Calculated properties

Within MACE-MPA-0 (machine-learned potential), TiCu2Al (P4mm, #99) is found to have an atomic volume of 14 A^3/atom. Experimentally, TiCu2Al (Fm-3m) has a volume of 13.66 Å³/atom (diffraction).
Within PET-OMat-S (machine-learned potential), Sn3Ge2SiN8 (R3m, #160) (at 6 GPa) is found to have an atomic volume of 11 A^3/atom.
Mo4CoP (I422, #97) was studied in HSE06, where its formation energy per atom equals -0.1 eV/atom.
Mn2AlB2 MAB phase (+2% biaxial strain in the (001) plane) was studied in r2SCAN, where its longest B bond length in the first coordination shell equals 1.767 Å and its perpendicular strain ε_⊥ along the (001) normal equals -0.762 %.
Within optB86b-vdW, InGa3PSb3 (Cm, #8) (remark: doubtful: it includes the strain energy of another functional's geometry) is found to have a formation energy per atom of 0.0 eV/atom.
Within PBEsol, Ir2PdGa3 (P4/mmm, #123) is found to have an electrical resistivity at 300 K of 15 μΩ cm.
NbMo3V8 (P-4m2, #115) was studied in r2SCAN, where its DOS near E_F (about ±0.4 eV) equals 0.624 states/eV per atom, its maximum zone-centre vibrational frequency of the computational cell equals 426.8 cm-1 and its excess enthalpy over a mechanical mixture of Fd-3m NbV2 and Fd-3m MoV2 equals -20.25 meV per atom.
Within r2SCAN+D4, matlockite-type BaFCl (P4/nmm) (+3.6% shear strain between [001] and [110]) is found to have a computed band gap of 5.9 eV.
Pd3Au (I4/mmm, #139) was studied in optB88-vdW, where its computed band gap equals 0.0 eV.
KNbS3 (R-3, #148) was studied in r2SCAN+D3(BJ) (remark: doubtful), where its harmonic average of the effective mass of holes over crystal directions equals 0.693 m_e.
CaPd3ZnAl (P2/m, #10) was studied in optB88-vdW, where its DOS near E_F (about ±0.2 eV) equals 0.358 states/eV per atom.
CuGeSbTe (R3m, #160) was studied in HSE06, where its formation energy per atom equals -0.1 eV/atom.
BaPt3Cu2 (P6/mmm, #191) was studied in OFR2, where its DOS near E_F (about ±0.2 eV) equals 0.516 states/eV per atom.
GaAlBAs3 (P3m1) was studied in SCAN (remark: doubtful: it includes the strain energy of another functional's geometry), where its formation energy per atom equals -0.2 eV/atom.
Within MACE-MPA-0 (machine-learned potential), Ti2TaAl (Fm-3m, #225) is found to have a polycrystalline P-wave velocity of 5.653 km/s, a v_t (polycrystal) of 2.977 km/s and a Debye temperature derived from elastic moduli of 392.4 K.
ZnO (I4cm, #108) (-3% biaxial strain in the (110) plane) was studied in PBEsol, where its strain energy equals 18.69 meV per atom and its average in-plane normal stress (+ tensile, − compressive) equals -6.947 GPa.